Computed values

HfMo2S6 (space group P-31m) by rev-vdW-DF2 -> cell volume per atom 18.6 Å3/atom
tetragonal Pd5Au4Bi (space group No. 123) by SevenNet-l3i5 (machine-learned potential) -> cell volume per atom 17.9 Å3/atom
monoclinic CdSiPAs (space group No. 9) by SevenNet-l3i5 (machine-learned potential) -> cell volume per atom 23.3 Å3/atom
orthorhombic NbMo3 (space group No. 71) by HSE06 -> cell volume per atom 15.9 Å3/atom
monoclinic InAl5N5As (space group No. 8) by PBEsol -> cell volume per atom 12.8 Å3/atom
tetragonal Y2Zn2Al (space group No. 127) by r²SCAN -> cell volume per atom 21.6 Å3/atom
La4SeS3O4 (space group Cm) by SevenNet-l3i5 (machine-learned potential) -> cell volume per atom 20.0 Å3/atom
BeCdPb2As4 (space group C2) by PBEsol -> cell volume per atom 26.1 Å3/atom
LaRhP (space group I41md) by r²SCAN+SOC -> cell volume per atom 20.6 Å3/atom
monoclinic Cs2LaBiSe4 (space group No. 10) by PBEsol -> cell volume per atom 34.0 Å3/atom
tetragonal YPdBC (space group No. 129) by r²SCAN+D3(BJ) -> cell volume per atom 13.4 Å3/atom
tetragonal tungsten trioxide (space group No. 129) by PET-OMat-S (machine-learned potential) (remark: doubtful: this method may have relaxed the cell to another structure than the given one) -> cell volume per atom 14.3 Å3/atom [experiment: volume = 13.83 Å³/atom (diffraction)]
monoclinic RbAuSeS2 (space group No. 15) by PET-MAD-S 1.6+D3(BJ) (machine-learned potential) -> cell volume per atom 27.5 Å3/atom
monoclinic Cu2VSe3S (space group No. 8) by rev-vdW-DF2 -> cell volume per atom 22.3 Å3/atom
monoclinic TaSn2S4Se2 (space group No. 12) by rVV10 -> cell volume per atom 24.2 Å3/atom
Ti2Mo5 (space group R-3m) by PBEsol -> cell volume per atom 15.3 Å3/atom
rhombohedral Ti6GaC (space group No. 148) by PET-OMat-S (machine-learned potential) -> cell volume per atom 15.7 Å3/atom
orthorhombic Hf2ZrIrAu2Al3 (space group No. 38) by MACE-MPA-0 (machine-learned potential) -> cell volume per atom 18.1 Å3/atom
ZrAlNb2C3 (space group Cm) by SOGGA11 -> cell volume per atom 12.9 Å3/atom
orthorhombic InGaAs2 (space group No. 65) by HSE06 -> cell volume per atom 27.1 Å3/atom
trigonal Ba3Fe2SnO9 (space group No. 164) by HSE06 -> cell volume per atom 12.9 Å3/atom
Lu4SiCCl4 (space group P2/m) by PBEsol+D3 -> cell volume per atom 20.8 Å3/atom
hexagonal Rb3OI (space group No. 194) by HSE06 -> cell volume per atom 38.2 Å3/atom
hexagonal MgZrAl (space group No. 189) by PBEsol -> cell volume per atom 19.5 Å3/atom